Au3Pd4, (001) thin film, thickness ≈ 10 Å, indexed as {110} in the underlying cubic cell, Pt substituted for the outermost Pd by hybrid DFT (HSE06) -> vacuum work function 5.27 eV
BaGe3TeSe3 [Cm, #8] by DFT (PBEsol) -> conduction-band effective mass 0.28 m_e
ZnLaSi [P63/mmc, #194], (11-20) facet, slab thickness = 8.3 Å by DFT (r2SCAN) -> computed band gap 0.00 eV
TiMn2Se4 [Cm, #8], (010) facet, slab thickness = 5.2 Å by hybrid DFT (HSE06) (remark: doubtful: it includes the strain energy of another functional's geometry) -> surface energy 0.44 J/m²
PuGe3 [P4/mmm, #123], W substitutional on Pu, 1/8 substitution by MACE-MPA-0 (machine-learned potential) -> energy of substitution 3.89 eV
AlBiAg2S4 [Pmn21, #31] by vdW-DF2 -> formation energy per atom -0.66 eV/atom
SnNbHf2S8 [P2/m, #10], ultrathin sheet, 2 monolayers by HSE06+D3(BJ) -> electronic DOS in a window of about ±0.2 eV centered on the Fermi energy 0.175 states/eV per atom
Cr2NbSe6 [C2/m, #12], neutral Se vacancy (next to 3 Cr), 27-atom cell, μi = μi(pure element) by PET-OMat-S (machine-learned potential) (remark: doubtful: it includes the strain energy of another functional's geometry) -> formation energy 1.29 eV
VNb5 [C2/m, #12], (100) facet, slab thickness = 9.7 Å by hybrid DFT (HSE06) -> computed band gap 0.00 eV
W3Ta3S6SbTe5 [Cm, #8], dopant pair: middle by r²SCAN+rVV10+SOC (remark: doubtful: it includes the strain energy of another functional's geometry) -> defect–defect interaction energy (negative if attractive) -0.673 eV
NbYO4 [P2/c, #13] by hybrid DFT (HSE06) -> computed largest gap near EF 4.977 eV, computed ε(lowest unoccupied) − ε(highest occupied) 4.977 eV [experiment: NbYO4 (C2/c): band gap 4.4 eV (transmittance)]
PbSnSe2 [Cmmm] by PET-OMAD-S (machine-learned potential) -> cell volume per atom 27.4 Å³/atom
Ti6Cu4InPb5 [Amm2] by DFT (PBEsol) (remark: doubtful: the cell and its end members may not have kept one structure) -> mixing energy relative to Ti3Cu2In3 and Ti3Cu2Pb3 in the P-62m structure 1.089 meV atom⁻¹
ordered ZnS0.5Se0.25Te0.25 [Pm, #6], Al substitutional on Zn (next to 3 S and 1 Se), -2.4% biaxial strain in the (001) plane ({10-10} of the parent hexagonal lattice), 25% Al doping by WC -> computed ε(lowest unoccupied) − ε(highest occupied) 0.000 eV
SrZnB2O5 [C2], neutral B vacancy, 27-atom cell, from the pure elements by DFT (r2SCAN) -> formation energy 8.80 eV
Sc2Zr3C4 [C2/m], Nb substituting for Zr (6-fold site), 1 in 9 by DFT-LDA -> electronic DOS in a window of about ±0.4 eV centered on the Fermi energy 0.383 states/eV per atom
BeCdHgS3 [P3m1] by DFT (PBEsol) -> cell volume per atom 21.3 Å³/atom
AgPd4Sr [F-43m, #216] by MACE-MPA-0 (machine-learned potential) -> formation energy per atom -0.33 eV/atom
Al4Pt4NiCoTi2 [Cm, #8] by DFT (r2SCAN) -> mixing energy relative to TiCoPt2Al2 and TiNiPt2Al2 in the Amm2 structure -0.015 meV atom⁻¹
Mg2NiAg [Fm-3m], neutral Ag vacancy, 32-atom cell, from the pure elements by optB88-vdW (remark: doubtful: it includes the strain energy of another functional's geometry) -> formation energy 0.67 eV
La8Ge3AsTe4 [R-3m, #166] by DFT (PBEsol) -> electronic DOS in a window of about ±0.4 eV centered on the Fermi energy 0.291 states/eV per atom
AgRuO4 [C2/c, #15] by hybrid DFT (HSE06) -> electronic DOS in a window of about ±0.4 eV centered on the Fermi energy 0.260 states/eV per atom
LaCu2InO4 [P-3m1], (11-20) surface, 3.6 Å film by r²SCAN+rVV10 -> surface energy 0.69 J/m²
SrPtO3 [R-3], (11-20) surface, 11.1 Å film by hybrid DFT (HSE06) -> computed minimum vertical band gap 2.156 eV
LaTi2B2 [Fmmm] by BLYP -> electronic DOS in a window of about ±0.4 eV centered on the Fermi energy 0.777 states/eV per atom
stannite-type SnZnCu2S4, Ta substitutional on Zn, 1/4 substitution by vdW-DF-cx (remark: doubtful: it includes the strain energy of another functional's geometry) -> energy of substitution 1.03 eV
AgWSr2O6 [C2/m, #12] by DFT (PBEsol) -> electronic DOS in a window of about ±0.4 eV centered on the Fermi energy 0.224 states/eV per atom
In3Ag4Au5 [Cm, #8] by hybrid DFT (HSE06) (remark: doubtful) -> electronic DOS in a window of about ±0.4 eV centered on the Fermi energy 0.216 states/eV per atom
Ni2Ca2OF11 [P1, #1], dopant pair: middle by DFT (r2SCAN) (remark: doubtful) -> computed largest gap near EF 1.382 eV, computed ε(lowest unoccupied) − ε(highest occupied) 1.382 eV
HfSn2SiO6 [R3, #146], ultrathin sheet, 1-layer by DFT (r2SCAN) -> valence band maximum below the vacuum level 5.86 eV
RuTiPb2O6 [Pm, #6] by rVV10 -> formation energy per atom -1.76 eV/atom
Cu3SbSe4 [I-42m], Re substituting for Sb, 1 in 4 by DFT-LDA -> electronic DOS in a window of about ±0.4 eV centered on the Fermi energy 0.365 states/eV per atom